First-principles data

Task: estimate the HISS result for γ-CuBr (F-43m) (structure relaxed at the r²SCAN level).
Answer: calculated E_gap 2.82 eV
Experimentally, it has a band gap of 2.91 eV (zinc blende, 300 K).

Q: What does PBE0 give for LiClO4 (Pnma)?
A: The calculated E_gap is 9.20 eV.

Task: estimate the CAM-B3LYP result for CdSb (Pbca) (on the r2SCAN+rVV10 structure).
Answer: calculated E_gap 2.65 eV
When it is measured, the band gap is 0.45 eV (300 K, quoted from Ermanis and Miller).

Q: What does PBE0 give for cubic Zr3N4?
A: The calculated E_gap is 2.25 eV.
As measured, it has a band gap of 1.6 eV (cubic (c-Zr3N4)).